Crystal; Symmetry; System; Functional; Remark; Theoretical minimum direct band gap [eV]; expt.
CaAl₂SnO₆; R32, No. 155; at 10 GPa; SCAN; -; 1.848; -
SnSi2O6; C2; -2.4% biaxial strain in the (001) plane; HSE06@PBE; -; 5.296; -
ScAlGa₆O₁₂; P1, No. 1; -; HSE06; -; 4.425; -
InY₂AlN₄; P3m1, No. 156; +1% biaxial strain in the (0001) plane, other dimensions held; SCAN; -; 1.388; -
MgZnSiO4; C2/m; -3% uniaxial strain along [010]; LDA; -; 3.378; -
Pb2ZrTiO6; P4mm; -; B3LYP; -; 4.446; -
SnSe; -; sheet, +4.5% biaxial strain in its plane; HSE06; doubtful: the k-points may have missed a band edge, or a crossing of bands; 1.562; -
GeNbAsO₆; P312, No. 149; -; HSE06@PBE; -; 2.158; -
Ga₃AsSb₂; I4̄m2, No. 119; -; r2SCAN+D3(BJ)-ATM; -; 0.370; -
Mg₂Zn₃S₃Se₂; R3m, No. 160; -; WC; -; 1.911; -
InAlN₂; R3m, No. 160; -; r2SCAN; -; 1.325; Al0.5In0.5N (alloy, wurtzite, P63mc): optical gap 2.56 eV (film, sputtered on sapphire, degenerate n-type 10^20-10^21 cm-3, Burstein-Moss shifted)
SnSi3O8; C2/m; -; LDA; -; 3.435; -
TiSi₃O₈; Cmmm, No. 65; -1.6% biaxial strain in the (100) plane; r2SCANh; -; 3.371; -
In₂SeS; P6̄m2, No. 187; -; HSE06; -; 1.349; -
Sc2Se2Te; -; sheet, on the lattice of Ga2Se2Te; HSE06; -; 2.036; -
cubic double perovskite BYNO; -; -; HSEsol; -; 4.341; band gap 3.8 eV (powder, diffuse reflectance)